DFT results

| Crystal | Symmetry | observed | Theory | Calculated band gap [eV] |
|---|---|---|---|---|
| orthorhombic strontium metaborate | Pbcn | - | HSE06 | 6.84 |
| rhombohedral thorium(IV) nitride | R-3m | band gap = 1.7 eV | DD-RSH-CAM with spin-orbit coupling | 2.40 |
| monoclinic SrSn3Se4 | Pm | - | HSEsol | 0.80 |
| tetragonal ordered Mg0.5Hg0.5SiP2 | I-4 | - | an optimally tuned hybrid with spin-orbit coupling | 2.27 |
| TiW2O8 | C2/m | - | HSE06 | 3.85 |
| CaCu2O4 | I41/a | - | HSE06 | 2.29 |
| orthorhombic ordered Ga0.5Al0.5N | Pna21 | - | HSE06 | 4.40 |
| Mg2GeO4 | Fd-3m | Mg2GeO4 (spinel, Fd-3m): optical gap = 5.1 eV (film, spectroscopic ellipsometry) | HSE06 | 5.22 |
| Zr6FeGa2 | P-62m | - | r²SCAN | 0.00 |
| BaPd2In2 | P4/nmm | - | r²SCAN | 0.00 |
| orthorhombic Cu2ZnIn2S5 | C2221 | - | TASK | 1.26 |
| tetragonal KInSe2 | I-42d | KInSe2 (C2/c): optical gap = 2.71 eV (at an unstated temperature, from a Tauc plot of absorption, on a film) | HSE06+D3 | 2.26 |
| monoclinic ordered Mg0.75Cd0.25O | Cm | - | HSE06 | 3.39 |
| cubic TaW | Pm-3m | - | r²SCAN | 0.00 |
| KCO2N5 | P21/c | - | HSE06 | 4.21 |
| tetragonal magnesium germanium phosphide | I-42d | MgGeP2 (sphalerite, F-43m): band gap = 2.0 eV | evGW0 | 2.39 |
| cubic Cs2NaAsBr6 | Fm-3m | - | HSE06 | 3.19 |
| schafarzikite-type MgSb2O4 | - | - | G0W0 with spin-orbit coupling | 4.23 |
| trigonal BaMg2Sb2 | P-3m1 | - | HSE06 | 1.36 |
| Sc2SbP | P63/mmc | - | r²SCAN | 0.00 |
| monoclinic Ba3V4O13 | C2/c | - | HSE06 | 4.68 |
| trigonal Li2TaN2F | P-3m1 | - | HSE06 | 2.39 |
| monoclinic rubidium tellurate | P21/c | - | HSE06 | 4.03 |
| beta-Ga2O3 | C2/m | band gap = 4.9 eV (direct) | HSE06 | 4.18 |
| tetragonal ZnIn2SnP4 | I-42m | - | an optimally tuned hybrid with spin-orbit coupling | 1.42 |
| MgTa2O6 | Pnma | MgTa2O6 (P42/mnm): band gap = 4.28 eV (absorption edge in optical transmission) | HSE06 | 5.07 |
| MnScGaS4 | Pnma | - | HSE06 | 2.26 |
| Cu2AlBSe4 | I-4 | - | r2SCANh | 2.58 |
| antifluorite Mg2Ge | Fm-3m | band gap = 0.54 eV (antifluorite, 298 K) | evGW0 | 0.77 |
| Ir2BrCl5 | Cm | - | HSE06 | 3.17 |
| K2Se5 | P212121 | - | DD-RSH-CAM with spin-orbit coupling | 1.90 |
| α-arsenic tritelluride | - | band gap = 1.0 eV (monoclinic, 0 K) | r2SCAN+rVV10 | 0.52 |